First-principles data

We ran PBEsol on the point defect Ni_Co (next to 4 Al, 4 Co and 4 W) in TiWCo3Al3 in P-4m2, #115 (1 of 12 replaced) (remark: doubtful) and found that its lattice parameter a is 3.756 Å, its c lattice constant is 7.323 Å, its mean dopant-site bond length (CN = 12) is 2.618 Å and its volume change per atom is 0.394 %.

We ran r2SCAN on LaNi2In in P63/mmc and found that its lattice parameter a is 4.447 Å and its c lattice constant is 9.386 Å.

We ran PBEsol on a (11-20) slab of V3PO7 (around 8 Å in thickness, indices relative to the ordered structure's axes) and found that its lattice parameter a is 5.157 Å, its b is 6.482 Å, its avg. NN distance rNN is 1.711 Å and its thickness between the outermost atoms is 7.066 Å.

When the point defect C_N (site 2 of 2) in Ga4N3P in I-42m, #121 (8.33% C substitution) is calculated with r2SCAN, the lattice parameter a is 4.747 Å, the c lattice constant is 9.510 Å, the mean dopant-site bond length (CN = 4) is 2.001 Å and the volume change per atom is 0.418 %.

We ran r2SCAN on the point defect Cl_N in Ti4SnSiN2 in P-6m2, #187 (1 of 8 replaced) and found that its lattice parameter a is 3.105 Å, its mean dopant-site bond length (CN = 6) is 2.334 Å and its volume change per atom is 3.529 %.

We ran r2SCAN on double perovskite Ba2YbNbO6 and found that its lattice parameter a is 8.379 Å. As measured, it has a = 8.384 Å (powder X-ray diffraction).

We ran r2SCAN on the point defect Y_La in La2AuZnSi2 in P-6m2, #187 (1 of 8 replaced) and found that its lattice parameter a is 4.265 Å, its c lattice constant is 8.695 Å, its mean dopant-site bond length (CN = 12) is 3.251 Å and its volume change per atom is -1.505 %.

We ran r2SCAN on Fe substituting for Rh (site 1 of 2) in NbRh in Pmma (1 in 12) and found that its lattice parameter a is 13.62 Å, its b is 2.844 Å, its c lattice constant is 4.811 Å, its mean dopant-site bond length (CN = 12) is 2.778 Å and its volume change per atom is -0.737 %.

When Sr4Pd5Zn3 in P-6m2, #187 is calculated with r2SCAN, the lattice parameter a is 4.414 Å and the c lattice constant is 16.93 Å.

We ran r2SCAN on the point defect Sn_Ga (next to 2 As and 2 P) in Ga3PAs2 in C222, #21 (16.7% Sn substitution) and found that its lattice parameter a is 5.707 Å, its b is 17.05 Å, its c lattice constant is 5.706 Å, its mean dopant-site bond length (CN = 4) is 2.614 Å and its volume change per atom is 5.745 %.

When MnFe3Ni in R3m, #160 is calculated with PBEsol (remark: doubtful), the lattice parameter a is 2.424 Å, the c lattice constant is 30.01 Å, the calculated density is 9.171 g/cm3, the avg. NN distance rNN is 2.399 Å and the smallest interatomic separation is 2.379 Å.

We ran r2SCAN on the point defect Mo_In in In2Ge2O7 in I4_1/amd, #141 (1 of 8 replaced) and found that its lattice parameter a is 6.906 Å, its c lattice constant is 9.726 Å, its mean dopant-site bond length (CN = 2) is 2.104 Å and its volume change per atom is -0.074 %.

We ran r2SCAN on the point defect Ag_Au in SrCaAuSi3 in Fmmm, #69 (1 of 4 replaced) and found that its lattice parameter a is 8.313 Å, its b is 9.054 Å, its c lattice constant is 14.37 Å, its mean dopant-site bond length (CN = 3) is 2.452 Å and its volume change per atom is 0.312 %.

When Au5Cu4Ga2 in C2/m, #12 is calculated with r2SCAN, the lattice parameter a is 8.788 Å, the b is 3.867 Å, the c lattice constant is 9.964 Å, the calculated density is 13.86 g/cm3, the avg. NN distance rNN is 2.647 Å and the lattice parameter β (conventional cell) is 102.7 deg.

We ran PBEsol on the point defect Se_Te (site 2 of 2) in RhPd3Te6 in R3, #146 (1 of 18 replaced) and found that its lattice parameter a is 7.045 Å, its c lattice constant is 16.11 Å, its mean dopant-site bond length (CN = 4) is 2.592 Å and its volume change per atom is -1.019 %.

When V substituting for Ga (site 2 of 2) in CaGa4O7 in C2/c (1 in 8) is calculated with HSE06, the lattice parameter a is 13.17 Å, the b is 9.168 Å, the c lattice constant is 5.643 Å, the mean dopant-site bond length (CN = 4) is 1.888 Å and the volume change per atom is 0.911 %.

When Bi substituting for Mg in rutile MgF2 in P42/mnm (1 in 8) is calculated with HSE06, the lattice parameter a is 4.749 Å, the c lattice constant is 3.208 Å, the mean dopant-site bond length (CN = 6) is 2.367 Å and the volume change per atom is 9.922 %.

When FrNiBr3 in P6_3/mmc, #194 is calculated with r2SCAN, the lattice parameter a is 7.684 Å and the c lattice constant is 6.287 Å.

When the point defect Cu_Si in NiSi2 in Fm-3m, #225 (1 of 32 replaced) is calculated with r2SCAN, the lattice parameter a is 5.373 Å, the mean dopant-site bond length (CN = 4) is 2.456 Å and the volume change per atom is -0.351 %.

We ran PBEsol on the point defect Ni_Ru in RuCo6 in R-3m, #166 (25% Ni substitution) and found that its lattice parameter a is 2.487 Å, its c lattice constant is 42.34 Å, its mean dopant-site bond length (CN = 12) is 2.513 Å and its volume change per atom is -1.242 %.

When the point defect Ti_Zr in ZrTa3C4 in Pmmm, #47 (1 of 4 replaced) is calculated with r2SCAN, the lattice parameter a is 3.179 Å, the b is 4.493 Å, the c lattice constant is 6.370 Å, the mean dopant-site bond length (CN = 6) is 2.226 Å and the volume change per atom is -1.375 %.

We ran PBEsol on Fe2AlB2 in Cmmm and found that its lattice parameter a is 2.900 Å, its b is 11.00 Å, its c lattice constant is 2.816 Å, its calculated density is 5.925 g/cm3, its avg. NN distance rNN is 2.001 Å and its mean interatomic distance between iron and its 6 nearest neighbouring atoms is 2.134 Å. Experiment gives it a = 2.917, b = 11.033, c = 2.866 Å (single crystal, 293 K, single-crystal X-ray diffraction, on the paper's own axes).

We ran r2SCAN on Y8GeAs4S3 in R-3m, #166 and found that its lattice parameter a is 8.110 Å and its c lattice constant is 19.83 Å.

When the point defect Ga_Zn in TaIrRhZn in I-4m2, #119 (20% Ga substitution) is calculated with r2SCAN, the lattice parameter a is 4.076 Å, the c lattice constant is 7.078 Å, the mean dopant-site bond length (CN = 12) is 2.761 Å and the volume change per atom is 0.197 %.